{"compound": "VRuP", "space_group": "#216", "method": "DFT-PBEsol", "V/N [Å³/atom]": 14.5}
{"compound": "Ge₅Si₃", "space_group": "#8", "system": "under biaxial strain of -2% in the (010) plane", "method": "GFN1-xTB (tight binding)", "remark": "without LO-TO splitting", "maximum zone-center phonon frequency (no LO-TO splitting) [1/cm]": 349}
{"compound": "SrAg₂S₂", "space_group": "#164", "method": "DFT (LDA)", "E_form [eV per atom]": -0.98}
{"compound": "Ga5Al2As4Sb3", "space_group": "R3m", "method": "DFT-PBEsol", "remark": "without LO-TO splitting", "maximum zone-center phonon frequency (no LO-TO splitting) [1/cm]": 360}
{"compound": "Ti₃MoAl₄", "space_group": "#12", "method": "DFT-PBEsol", "V/N [Å³/atom]": 15.4}
{"compound": "Mg3Hg2O5", "space_group": "C2/m", "method": "DFT-HSE06", "calculated band gap [eV]": 0.90}
{"compound": "InGaAl₃P₅", "space_group": "#44", "system": "under biaxial strain of -1% in the (001) plane", "method": "HISS", "calculated band gap [eV]": 2.44}
{"compound": "stibnite antimony sulfide", "space_group": "#62", "method": "rVV10", "V/N [Å³/atom]": 25.5, "lab value": "volume 24.25 Å³/atom (diffraction)"}
{"compound": "aluminum phosphide", "space_group": "#136", "method": "DFT-PBEsol", "remark": "without LO-TO splitting", "maximum zone-center phonon frequency (no LO-TO splitting) [1/cm]": 460}
{"compound": "V4SnB2Se", "space_group": "P-6m2", "method": "DFT (LDA)", "average DOS within approximately ±0.2 eV of the Fermi level [states/eV per atom]": 0.592}
{"compound": "Cd₂HgSTe₂", "space_group": "#156", "method": "DFT-PBEsol", "calculated band gap [eV]": 0.00}
{"compound": "NaLi2SbBr6", "space_group": "R-3", "method": "DFT-PBEsol", "E_form [eV per atom]": -1.31}
{"compound": "Mg2SnGeP4", "space_group": "I-4", "method": "DFT-r2SCAN", "longitudinal sound speed in the polycrystalline material [km s⁻¹]": 5.867, "transverse acoustic velocity v_T in polycrystalline form [km s⁻¹]": 3.178, "θ_D from elastic constants [K]": 368.8}
{"compound": "La₂Fe₂MnRhSi₄", "space_group": "#21", "method": "DFT-r2SCAN", "remark": "doubtful: the cell isn't fully relaxed", "V/N [Å³/atom]": 17.5}
{"compound": "zinc silicate phase III", "system": "under biaxial strain of -1% in the (010) plane", "method": "DFT-PBEsol", "static dielectric constant ε_0": 6.9, "lab value": "unstrained Zn2SiO4 (willemite, R-3): static permittivity 6.6 (ceramic, at microwave frequency)"}
{"compound": "mercury peroxide", "space_group": "#205", "system": "at p = 10 GPa", "method": "DFT-PBEsol", "remark": "without LO-TO splitting", "maximum zone-center phonon frequency (no LO-TO splitting) [1/cm]": 829}